Computed values

At the GGA-PBE level, a neutral Al vacancy (next to 8 Al, 2 Nb and 2 Ti) in TiNbAl6 (C2/m) (24-atom cell) shows a mean outward relaxation of the nearest neighbours around the defect of -0.017 angstrom and a largest displacement magnitude among host-lattice atoms of 0.076 angstrom.
According to MACE-MPA-0 (machine-learned potential), an iron-for-chromium substitution in full-Heusler Co2CrSi (1 in 8) has a substitutional energy of -0.20 eV.
According to r²SCAN, the (100) face of D023 Al3Zr (6.0 Å film) has a mean NN distance of 2.823 angstrom, a z_max − z_min of the slab's atomic positions of 4.218 angstrom and a shortest interatomic distance of 2.783 angstrom.
According to PET-OMat-S+D3(BJ) (machine-learned potential), the (010) face of GaInPAs (Cm) (6.2 Å film) has an E_surf of 0.72 J/m².
At the GGA-PBEsol level, Ga10Sb7PAs2 (Pm) shows an avg. distance from P to its 4 NNs of 2.436 angstrom and an avg. distance from Sb to its 4 NNs of 2.623 angstrom.
According to HSE06@PBE, the (100) face of monoclinic GaAlO3 (C2/m) (17.7 Å film) has a computed lowest direct band-gap energy E_dir of 5.159 eV. In experiments on GaAlO3 (alloy, R-3c), the band gap is 6.45 eV (film, XPS energy-loss onset).
At the r²SCAN level, a sheet of MnZnCl4 shows a magnetic moment per atom of 0.83 Bohr magnetons per atom.
According to HSE06@PBE, the (110) surface of rutile SnO2 (P42/mnm) (13.5 Å film) has an ionization potential (IP) of 8.87 eV. Experiment gives SnO2 (rutile, P42/mnm) an ionisation energy of 8.5 eV.
According to r²SCAN, ZnCdMg2S2O2 (Pm) (remark: doubtful: it includes the strain energy of another functional's geometry) has an E_form of -1.65 eV/atom.
According to rev-vdW-DF2, a freestanding sheet of SnTaS4 (P2/m) (1 layer) has a cleavage energy of 0.33 J/m².
At the GGA-PBE level, a neutral H interstitial in VPt3 (Pm-3m) (32-atom cell) shows a largest displacement magnitude among host-lattice atoms of 0.080 angstrom.
According to GGA-PBEsol, the (001) face of W2Ti (Fmmm) (20.0 Å film) has a mean NN distance of 2.682 angstrom, a z_max − z_min of the slab's atomic positions of 17.65 angstrom and a shortest interatomic distance of 2.650 angstrom.
According to r²SCAN, the (100) face of MgGeO3 (C2/m) (11.6 Å film) has an ionization potential (IP) of 7.14 eV.
At the r²SCAN level, an arsenic-for-lead substitution (6-fold site) in shandite-type Pb2Rh3Se2 (1 in 8) shows a substitutional energy of 0.81 eV.
At the HSE03 level, TiPS3 (R-3) (remark: doubtful) shows a highest spin moment of any atom of 1.060 Bohr magnetons.
At the GGA-PBE level, S substituting for Cl in RbCl (R-3m) (under +1% of biaxial strain in the (111) plane, 1 in 16) (remark: doubtful) shows a highest spin moment of any atom of 0.787 Bohr magnetons.
At the DFT-LDA level, a freestanding sheet of Bi2Sb2STe5 (Pm) (1 layer) (remark: doubtful) shows an ionization potential (IP) of 5.57 eV.
According to HSE, Sc3BiO4Se2 (Amm2) has a computed E_gap of 1.80 eV.
At the PET-MAD-S 1.6 (machine-learned potential) level, Zn3Hg3Te5Se (P31m) shows a shear modulus (VRH average) of 16.11 GPa, a Young's modulus (Voigt–Reuss–Hill average) of 43.00 GPa, an ω_max(Γ) of the simulation cell of 176.5 cm-1 and an excess enthalpy over a mechanical mixture of P3m1 HgZnSe2 and P3m1 HgZnTe2 of 9.831 meV/atom.
According to GGA-PBEsol, a neutral vacancy on the magnesium sublattice in Sn2MgO4 (Imma) (28-atom cell, from the pure elements) (remark: doubtful: it includes the strain energy of another functional's geometry) has a formation energy E_f of 3.94 eV.
According to r²SCAN, a sheet of WS2 (P63/mmc) (3 layers) has an E_vac − E_CBM of 4.03 eV. When WS2 (R3m) is measured, the electron affinity is 3.62 eV (film, 1 layer, inverse photoemission with UPS).
According to MACE-MPA-0 (machine-learned potential), Mn3Cd2O8 (P63mc) has a compression modulus of 126 GPa.
According to WC, a neutral Nb-on-Ti antisite in TiNbH4 (R-3m) (24-atom cell) has a density of states within about 0.4 eV of the Fermi energy of 0.358 states/eV per atom.
According to r²SCAN, a (001) thin film of AgZr2 (about 12 Å thick) has a density of states within about 0.2 eV of the Fermi energy of 1.232 states/eV per atom.